Ti2Mo2CN (space group I-4m2), -1.2% biaxial strain in the (100) plane by PBE => computed band gap 0.00 eV
Pd4GeSi3 (space group Pm), -1% biaxial strain in the (010) plane by r2SCAN => computed band gap 0.00 eV
GaIn₃Sb₂As₂ (space group P4̄m2) by PBEsol => computed band gap 0.00 eV
TlF (thallium fluoride) (space group Fm3̄m) by AM05 => computed band gap 2.09 eV
AlCdS₂Cl (space group P2/m), at 3 gigapascals by r2SCAN+D3(BJ) => computed band gap 1.99 eV
InGaAlP₃ (indium gallium aluminum phosphide) (space group Cm), ε_[010] = -0.5%, uniaxial by PBEsol => computed band gap 1.40 eV
intermetallic MnFe (space group Pm3̄m), ε_[111] = +3%, uniaxial by LDA => computed band gap 0.00 eV
CdPbS₂ (cadmium lead sulfide) (space group P4/mmm) by WC => computed band gap 0.00 eV
SnSi₄C₅ (space group P3m1), biaxial ε_∥ = +1.6%, (0001) plane by PBEsol => computed band gap 0.65 eV
Mo₂Se₃Te (space group P3m1), ε_[112̄0] = +2.4%, uniaxial by PBEsol => computed band gap 0.51 eV [lab value: Mo2Se3Te (alloy, P63/mmc): optical gap = 1.42 eV (1 layer, photoluminescence peak)]
FeTaO4 (space group C2/m) by PBEsol => computed band gap 0.26 eV
Sr2BiNbO6 (space group Amm2) by PBEsol => computed band gap 3.32 eV